With DFT (PBE), we obtain for CuRb₄AsBr₃ (space group P-6m2, No. 187) a cell length a of 10.15 Å, a unit cell dimension c of 4.407 Å, a density of 3.039 g/cm3 and an average nearest-neighbor distance ⟨dNN⟩ of 3.186 Å. With DFT (PBE), we obtain for an ultrathin sheet of SnHfS₂Se₂ (+1.5% in-plane uniaxial strain perpendicular to the shortest lattice vector) a cell length a of 3.706 Å, a lattice constant b of 6.706 Å, an average nearest-neighbor distance ⟨dNN⟩ of 2.588 Å, a geometric thickness (center to center of the outermost atoms) of 3.071 Å, a smallest first-neighbour distance of sulfur of 2.496 Å and an in-plane lateral strain of -0.313 %. With DFT (PBE), we obtain for Al₆Cu₂NiMn₃ (space group P2/m, No. 10) (under an applied pressure of 4.5 GPa) a cell length a of 7.076 Å, a lattice constant b of 2.777 Å, a unit cell dimension c of 8.346 Å, a density of 5.644 g/cm3, an average nearest-neighbor distance ⟨dNN⟩ of 2.529 Å and a smallest first-neighbour distance of copper of 2.553 Å. Calculations on yttrium orthoniobate (YNbO₄) (space group Cmmm, No. 65) with DFT (PBE) yield a cell length a of 6.946 Å, a lattice constant b of 7.175 Å, a unit cell dimension c of 3.243 Å, a density of 5.051 g/cm3 and an average nearest-neighbor distance ⟨dNN⟩ of 2.034 Å. Experimentally, YNbO4 (β-fergusonite, C2/c) has a density of 5.57 g/cm³ (calculated from cell). With DFT (PBEsol), we obtain for AlInHgTe₄ (space group I-4, No. 82) a cell length a of 6.120 Å, a unit cell dimension c of 12.22 Å, a density of 6.189 g/cm3, an average nearest-neighbor distance ⟨dNN⟩ of 2.688 Å, a smallest first-neighbour distance of tellurium of 2.636 Å and a first-shell Te bond distance (max.) of 2.827 Å. Calculations on Al₂YScN₄ (space group P2/m, No. 10) (biaxially strained by -1.5% in the (010) plane) with DFT (PBEsol) yield a cell length a of 5.241 Å, a lattice constant b of 3.146 Å, a unit cell dimension c of 5.319 Å, a density of 4.904 g/cm3, an average nearest-neighbor distance ⟨dNN⟩ of 2.116 Å and a smallest first-neighbour distance of nitrogen of 2.044 Å. With DFT (PBEsol), we obtain for Be (space group P63/mmc) a cell length a of 2.255 Å, a unit cell dimension c of 3.567 Å, a density of 1.905 g/cm3 and an average nearest-neighbor distance ⟨dNN⟩ of 2.208 Å. Experimentally, Be (P63/mmc) has a = 2.286, c = 3.583 Å (hcp, 291 K) and a density of 1850 kg/m³ (at STP). With r2SCAN meta-GGA, we obtain for Al₁₀WNb (space group P312, No. 149) (biaxially strained by +1% in the (0001) plane) a cell length a of 4.955 Å, a unit cell dimension c of 8.878 Å, a density of 4.807 g/cm3, an average nearest-neighbor distance ⟨dNN⟩ of 2.753 Å, a smallest first-neighbour distance of tungsten of 2.739 Å and a first-shell W bond distance (max.) of 2.861 Å. Calculations on ordered Cs₀.₅Li₀.₅Te (space group P6₃/mmc, No. 194) (under an applied pressure of 1.5 GPa) with DFT (PBEsol) yield a cell length a of 4.672 Å, a unit cell dimension c of 14.98 Å, a density of 4.635 g/cm3 and an average nearest-neighbor distance ⟨dNN⟩ of 3.019 Å. Calculations on ordered SnSe₀.₄Te₀.₆ (space group R-3m, No. 166) (+1.2% strain applied along the [0001] axis) with r2SCAN meta-GGA yield a cell length a of 4.391 Å, a unit cell dimension c of 54.45 Å, a density of 6.214 g/cm3, an average nearest-neighbor distance ⟨dNN⟩ of 3.104 Å, a smallest first-neighbour distance of tellurium of 3.169 Å and a first-shell Te bond distance (max.) of 3.176 Å. Calculations on Ho2Co2Ag (space group P4/mbm) with DFT (PBE) yield a cell length a of 7.017 Å and a unit cell dimension c of 3.811 Å. With DFT (PBE), we obtain for TiNb2CN2 (space group I4mm) (+0.8% uniaxial strain along [001]) a cell length a of 3.107 Å, a unit cell dimension c of 13.27 Å, a density of 7.097 g/cm3, an average nearest-neighbor distance ⟨dNN⟩ of 2.158 Å, a smallest first-neighbour distance of niobium of 2.188 Å and a first-shell Nb bond distance (max.) of 2.286 Å. Calculations on Ti₂PbCaO₅S (space group Amm2, No. 38) (under an applied pressure of 2.5 GPa) with DFT (PBE) yield a cell length a of 3.615 Å, a lattice constant b of 8.589 Å, a unit cell dimension c of 9.475 Å, a density of 5.137 g/cm3, an average nearest-neighbor distance ⟨dNN⟩ of 2.021 Å and a smallest first-neighbour distance of titanium of 1.743 Å. Calculations on SnZnSeTe (space group P-6m2, No. 187) with r2SCAN+D3(BJ) yield a cell length a of 4.196 Å, a unit cell dimension c of 18.05 Å, a density of 4.715 g/cm3 and an average nearest-neighbor distance ⟨dNN⟩ of 2.646 Å. Calculations on layered perovskite SRO214 with DFT (PBE) yield a cell length a of 3.883 Å, a unit cell dimension c of 12.91 Å, a density of 5.806 g/cm3, an average nearest-neighbor distance ⟨dNN⟩ of 2.132 Å, a smallest first-neighbour distance of ruthenium of 1.942 Å and a first-shell Ru bond distance (max.) of 2.096 Å. Experimentally, it has a = 3.871, c = 12.74 Å (K2NiF4 type, tetragonal, powder, diffraction) and a density of 5.911 g/cm³ (K2NiF4 type). Calculations on NbMo3N4 (space group P2/m) (-1% uniaxial strain along [001]) with r2SCAN meta-GGA yield a cell length a of 4.974 Å, a lattice constant b of 2.888 Å, a unit cell dimension c of 5.654 Å, a density of 8.929 g/cm3, an average nearest-neighbor distance ⟨dNN⟩ of 2.176 Å and a smallest first-neighbour distance of nitrogen of 2.168 Å. Calculations on MoTaTi₂Si₄ (space group Pmm2, No. 25) with DFT (PBE) yield a cell length a of 3.029 Å, a lattice constant b of 8.135 Å, a unit cell dimension c of 4.913 Å, a density of 6.653 g/cm3, an average nearest-neighbor distance ⟨dNN⟩ of 2.621 Å and a smallest first-neighbour distance of tantalum of 2.675 Å. With DFT (PBE), we obtain for Ba2SrZr3O9 (space group P-3m1) a cell length a of 5.964 Å, a unit cell dimension c of 7.299 Å, a density of 5.761 g/cm3 and an average nearest-neighbor distance ⟨dNN⟩ of 2.279 Å. With DFT (PBE), we obtain for CoNiSi4 (space group I41/amd) (-0.8% uniaxial strain along [110]) a cell length a of 5.366 Å, a unit cell dimension c of 10.78 Å, a density of 4.921 g/cm3, an average nearest-neighbor distance ⟨dNN⟩ of 2.317 Å, a smallest first-neighbour distance of silicon of 2.313 Å and a first-shell Si bond distance (max.) of 2.341 Å. Calculations on Al₃Ga₂P₃As₂ (space group R3m, No. 160) (+0.75% strain applied along the [0001] axis) with DFT (PBE) yield a cell length a of 3.953 Å, a unit cell dimension c of 48.85 Å, a density of 3.491 g/cm3, an average nearest-neighbor distance ⟨dNN⟩ of 2.414 Å, a smallest first-neighbour distance of arsenic of 2.445 Å and a first-shell As bond distance (max.) of 2.496 Å. Calculations on niobia (Nb₂O₅) (space group Pbam, No. 55) (biaxially strained by +0.75% in the (001) plane) with DFT (PBE) yield a cell length a of 5.782 Å, a lattice constant b of 12.23 Å, a unit cell dimension c of 3.597 Å, a density of 3.470 g/cm3, an average nearest-neighbor distance ⟨dNN⟩ of 1.856 Å and a smallest first-neighbour distance of niobium of 1.800 Å. As measured, unstrained Nb2O5 (phase not stated) has a density of 4.568 g/cm³ (single crystal, specific gravity, crystals from hydrosulphate fusion). With DFT (PBE), we obtain for Al₃NiY (space group Pnma, No. 62) a cell length a of 8.162 Å, a lattice constant b of 4.039 Å and a unit cell dimension c of 10.65 Å. Measurements on it find a = 8.153 Å (polycrystal, X-ray powder diffraction, on the paper's own axes). Calculations on PdCrO2 (space group C2/m) with DFT-LDA yield a cell length a of 4.735 Å, a lattice constant b of 2.888 Å, a unit cell dimension c of 6.226 Å, a density of 7.645 g/cm3, an average nearest-neighbor distance ⟨dNN⟩ of 1.943 Å and an interaxial angle β in the conventional cell of 103.7 degrees. With DFT (PBEsol), we obtain for SrCaRu2O6 (space group Amm2) (-3% uniaxial strain along [010]) a cell length a of 7.336 Å, a lattice constant b of 3.085 Å, a unit cell dimension c of 9.929 Å, a density of 6.293 g/cm3, an average nearest-neighbor distance ⟨dNN⟩ of 2.061 Å and a smallest first-neighbour distance of oxygen of 1.939 Å. With PBE+U, we obtain for CrIrSr₄O₈ (space group Cmmm, No. 65) a cell length a of 5.543 Å, a lattice constant b of 12.76 Å and a unit cell dimension c of 5.542 Å. Calculations on ordered Hf₀.₅Zr₀.₅O₂ (space group P-4m2, No. 115) (+3.6% strain applied along the [001] axis) with DFT (PBEsol) yield a cell length a of 3.556 Å, a unit cell dimension c of 5.340 Å, a density of 8.206 g/cm3, an average nearest-neighbor distance ⟨dNN⟩ of 2.053 Å, a smallest first-neighbour distance of oxygen of 2.047 Å and a first-shell O bond distance (max.) of 2.059 Å. Calculations on dilanthanum triselenide (La₂Se₃) (space group R-3m, No. 166) with PBE+D3(BJ) yield a cell length a of 4.420 Å, a unit cell dimension c of 28.27 Å, a density of 5.359 g/cm3 and an average nearest-neighbor distance ⟨dNN⟩ of 2.934 Å. Measurements on La2Se3 (I-43d) find a density of 6.32 g/cm³. Calculations on MnP-type nickel monosilicide (under an applied pressure of 5 GPa) with DFT (PBEsol) yield a cell length a of 5.070 Å, a lattice constant b of 3.340 Å, a unit cell dimension c of 5.435 Å, a density of 6.264 g/cm3, an average nearest-neighbor distance ⟨dNN⟩ of 2.252 Å and a smallest first-neighbour distance of silicon of 2.252 Å. When NiSi (Pnma) is measured, a = 5.186, b = 3.331, c = 5.625 Å (powder X-ray diffraction, on the paper's own axes). When NiSi (Pnma) at ambient pressure is measured, the density is 5.99 g/cm³. With DFT (PBEsol), we obtain for Al₅InN₆ (space group P3m1, No. 156) a cell length a of 3.175 Å, a unit cell dimension c of 15.46 Å, a density of 4.108 g/cm3 and an average nearest-neighbor distance ⟨dNN⟩ of 1.907 Å. With DFT (PBE), we obtain for IrAl5Cu (space group P-6m2) a cell length a of 2.877 Å, a unit cell dimension c of 29.77 Å, a density of 6.079 g/cm3, an average nearest-neighbor distance ⟨dNN⟩ of 2.647 Å, a smallest first-neighbour distance of aluminum of 2.590 Å and a first-shell Al bond distance (max.) of 2.877 Å. Calculations on Mo₃NbC₂N₂ (space group P3m1, No. 156) (biaxially strained by +2.4% in the (0001) plane) with r2SCAN meta-GGA yield a cell length a of 2.974 Å, a unit cell dimension c of 11.30 Å, a density of 8.304 g/cm3, an average nearest-neighbor distance ⟨dNN⟩ of 2.193 Å, a smallest first-neighbour distance of molybdenum of 2.164 Å and a first-shell Mo bond distance (max.) of 2.273 Å. Calculations on an ultrathin sheet of VSSe with DFT (PBE) (remark: doubtful) yield a cell length a of 3.260 Å, an average nearest-neighbor distance ⟨dNN⟩ of 2.396 Å and a geometric thickness (center to center of the outermost atoms) of 3.040 Å.